Calculated properties

Calculations on zirconium titanate (Pmn2₁) (under biaxial strain of +2% in the (001) plane, other dimensions fixed) with PBEsol yield a mean electron mass of 0.97 m_e.
Calculations on GeSiO₄ (Pmn2₁) (under biaxial strain of +2.4% in the (001) plane, other dimensions fixed) with PBEsol yield a mean electron mass of 0.32 m_e.
With PBE, we obtain for hexagonal zinc sulfide (-3.6% uniaxial strain parallel to [112̄0]) a mean electron mass of 0.18 m_e. In the lab, unstrained ZnS (P63mc) shows an electron mass of 0.28 m_e (experimental value quoted from Madelung's 1992 compilation).
Calculations on GaAlN₂ (Pmc2₁) (-3% uniaxial strain parallel to [010]) with PBE yield a mean electron mass of 0.24 m_e.
With r2SCAN, we obtain for Sr₂CaF₆ (Immm) (under 10 GPa) a mean electron mass of 0.54 m_e.
Calculations on ScLaBiFeO₆ (R3) (under biaxial strain of +2.4% in the (0001) plane, other dimensions fixed) with PBEsol (remark: doubtful) yield a mean electron mass of 4.67 m_e.
Calculations on zirconium silicate (F4̄3m) (using the GeSiO₄ cell parameters) with PBE yield a mean electron mass of 0.67 m_e.
Calculations on potassium hexachlorostannate (Fm3̄m) (+2.4% uniaxial strain parallel to [110]) with PW91 yield a mean electron mass of 0.53 m_e.
With LDA, we obtain for potassium chloride (under 3 GPa) a mean electron mass of 0.40 m_e. In experiments on KCl (Fm-3m) at ambient pressure, the electron mass is 0.9 m_e (polaron mass, approximate, cyclotron resonance).
Calculations on Al₄PAs₃ (Pmm2) with PBEsol+D3(BJ) yield a mean electron mass of 0.29 m_e.
Calculations on B₄N₃P (P6̄m2) with r2SCAN+D3(BJ) (remark: doubtful: the gap is so narrow that the bands may be inverted) yield a mean electron mass of 0.04 m_e.
Calculations on high-temperature clinoenstatite (magnesium metasilicate) (+1% uniaxial strain parallel to [010]) with PBEsol yield a mean electron mass of 0.43 m_e.
With PBEsol, we obtain for YSc₃InN₅ (Cm) (biaxial ε∥ = -1%, (010) plane) a mean electron mass of 0.39 m_e.
With PBE, we obtain for ScPb₂SbO₆ (Imm2) (biaxial ε∥ = -1.6%, (100) plane) a mean electron mass of 0.35 m_e.
With LDA, we obtain for Mg₃CdO₄ (Cm) a mean electron mass of 0.29 m_e.
With vdW-DF-cx, we obtain for KCaCO₃F (P6̄m2) (under biaxial strain of +2% in the (0001) plane, other dimensions fixed) a mean electron mass of 0.60 m_e.